Compound	Theory	Volume [Å³/atom]	experiment
cubic titanium monocarbide	PET-OMAD-S (machine-learned potential)	9.9	volume = 10.13 Å³/atom (diffraction)